## InAl3N4 [Amm2]
PET-OMat-S (machine-learned potential) results
volume: 11.9 Å³/atom

## TaNbGe [No. 107]
PBEsol results
resistivity times mean free path, ρλ (mean over directions): 12.65 10⁻¹⁶ Ω m²
resistivity times mean free path, ρλ (in the basal plane): 15.65 10⁻¹⁶ Ω m²
resistivity times mean free path, ρλ (along c): 9.148 10⁻¹⁶ Ω m²
Poisson's ratio (Hill average): 0.291
longitudinal speed of sound in a polycrystal: 5.246 km/s
transverse speed of sound in a polycrystal: 2.849 km/s

## B4 zinc monoxide, +2% uniaxial strain along [11-20]
HISS results
volume: 11.8 Å³/atom
lab value: unstrained ZnO (P63mc): volume 11.90 Å³/atom (293 K, diffraction)

## Li2TaNbO4 [P-3m1], 2 + 2 superlattice
r2SCAN results
mean electron effective mass: 2.17 m_e

## CaSnF6 [No. 225], at 4 GPa
HSE06+BSE results
binding energy of the lowest direct exciton: 3.047 eV
energy of the lowest bright exciton: 6.102 eV
refractive index at 589 nm with excitons: 1.445

## Mg2Si [Fm-3m], -2% biaxial strain in the (111) plane
PBEsol+D3(BJ) results
lowest optical phonon at the zone centre (negative if imaginary): 295.4 cm⁻¹

## LiAgSO4 [No. 82]
DD-RSH-CAM results
calculated smallest direct gap: 8.557 eV

## Mg2Zn3Se4Te [No. 44]
HSE06 results
calculated band gap: 2.24 eV

## BaInN [No. 129]
HSE06 results
remark: without LO-TO splitting
highest zone-center phonon frequency: 595 cm-1

## Ca2Zn3O5 [No. 160]
HSE06 results
density: 4.210 g/cm³
mean distance to the nearest neighbour: 2.015 Å
lattice constant a: 3.408 Å
lattice constant c: 41.91 Å
mean distance from the Ca site to its 4 nearest neighbours: 2.179 Å

## WC-type vanadium(III) nitride
rev-vdW-DF2 results
formation energy: -1.44 eV/atom
lab value: VN (B1, Fm-3m): formation enthalpy -217.3 kJ/mol, or -1.126 eV/atom

## K4Na3LiS2Se2 [No. 42]
r²SCAN+SOC results
formation energy: -1.32 eV/atom

## Cd2InN [No. 166], on the lattice of Mg2InN
r2SCAN results
density of states within about 0.2 eV of the Fermi level: 0.380 states/eV per atom
mean Fermi velocity: 4.714 10⁵ m/s
Drude plasma energy (mean over directions): 5.175 eV
Drude plasma energy (in the basal plane): 5.869 eV
resistivity times mean free path, ρλ (mean over directions): 15.25 10⁻¹⁶ Ω m²
resistivity times mean free path, ρλ (in the basal plane): 12.34 10⁻¹⁶ Ω m²

## B2 TiRu [Pm-3m], -3% uniaxial strain along [111]
SevenNet-l3i5 (machine-learned potential) results
remark: without LO-TO splitting
highest zone-center phonon frequency: 194 cm-1

## Na3VO4 [P-43m]
PET-OMat-S (machine-learned potential) results
remark: without LO-TO splitting
highest zone-center phonon frequency: 786 cm-1

## Bi4S4ICl3 [P3m1]
r²SCAN+D3(BJ) results
volume: 29.8 Å³/atom